First-principles data

Task: estimate the PBEsol+D3(BJ) result for the indium gallium antimonide InGaSb₂ (P3m1) (remark: doubtful).
Answer: shear modulus (VRH average) 23.50 GPa, aggregate Young's modulus Y (VRH) 61.12 GPa, elastic tensor component C11 83.54 GPa, elastic tensor component C12 39.26 GPa, elastic tensor component C13 27.46 GPa and elastic tensor component C33 104.3 GPa

Task: estimate the LDA result for the scandium yttrium oxide ScYO₃ (R3̄) (in the unit cell of ScInO₃).
Answer: shear modulus (VRH average) 70.89 GPa, aggregate Young's modulus Y (VRH) 191.5 GPa, elastic tensor component C11 349.1 GPa, elastic tensor component C12 210.7 GPa and elastic tensor component C13 152.5 GPa

Task: estimate the PET-MAD-S 1.6 (machine-learned potential) result for LiYS2 (R-3m).
Answer: shear modulus (VRH average) 31.97 GPa, aggregate Young's modulus Y (VRH) 79.17 GPa, elastic tensor component C11 119.3 GPa, elastic tensor component C12 29.55 GPa, elastic tensor component C13 22.33 GPa and elastic tensor component C33 77.73 GPa

Task: estimate the SevenNet-0 (machine-learned potential) result for the barium zirconium niobium oxide Ba₃ZrNb₂O₉ (Cmmm).
Answer: shear modulus (VRH average) 73.59 GPa, aggregate Young's modulus Y (VRH) 190.6 GPa, isotropic Poisson ratio (VRH) 0.295, polycrystalline longitudinal sound velocity 6.346 km s⁻¹, S-wave velocity of the polycrystalline material 3.424 km s⁻¹ and θD from the mean sound velocity 464.6 K

Q: What does PBE give for GaSb (gallium(III) antimonide) (F4̄3m) (in the unit cell of InSb) (remark: doubtful)?
A: The shear modulus (VRH average) is 18.74 GPa, the aggregate Young's modulus Y (VRH) is 38.91 GPa, the elastic tensor component C11 is 36.39 GPa, the elastic tensor component C12 is 2.87 GPa, the elastic tensor component C44 is 20.19 GPa and the isotropic Poisson ratio (VRH) is 0.038.
Measurements on unstrained GaSb (phase not stated) find a shear modulus of 34.2 GPa (isotropic average). Measurements on unstrained GaSb (sphalerite, F-43m) find a Poisson's ratio of 0.3. Measurements on unstrained GaSb (zincblende, F-43m) find a Young's modulus of 88 GPa (isotropic polycrystal average).

Q: What does CHGNet 0.3.0 (machine-learned potential) give for α-cristobalite-like carbon dioxide?
A: The shear modulus (VRH average) is 96.56 GPa, the aggregate Young's modulus Y (VRH) is 219.0 GPa, the elastic tensor component C11 is 245.7 GPa, the elastic tensor component C12 is 63.17 GPa, the elastic tensor component C13 is 36.53 GPa and the elastic tensor component C33 is 160.3 GPa.
Experimentally, CO2 (solid, Pa-3) has a Young's modulus of 13.12 GPa (80 K).

Task: estimate the PBE+D3(BJ) result for Bi₂Te₃ (dibismuth tritelluride) (R3̄m).
Answer: shear modulus (VRH average) 23.60 GPa, aggregate Young's modulus Y (VRH) 58.75 GPa, elastic tensor component C11 75.05 GPa, elastic tensor component C12 18.29 GPa and elastic tensor component C13 27.61 GPa
Measurements on it find a shear modulus of 18 GPa (polycrystal, 300 K, resonant ultrasound), a Young's modulus of 32.4 GPa (single crystal, bulk, nanoindentation), a C11 of 68.47 GPa (single crystal, 300 K, sound velocity), a C12 of 21.8 GPa (280 K, ultrasound) and a C13 of 27.04 GPa (single crystal, 300 K).

Task: estimate the PBE+D3(BJ) result for HfS₂ (hafnium(IV) sulfide) (P3̄m1) (in the unit cell of HfSe₂).
Answer: shear modulus (VRH average) 18.12 GPa, aggregate Young's modulus Y (VRH) 40.72 GPa, elastic tensor component C11 114.7 GPa, elastic tensor component C12 13.84 GPa and elastic tensor component C13 -2.30 GPa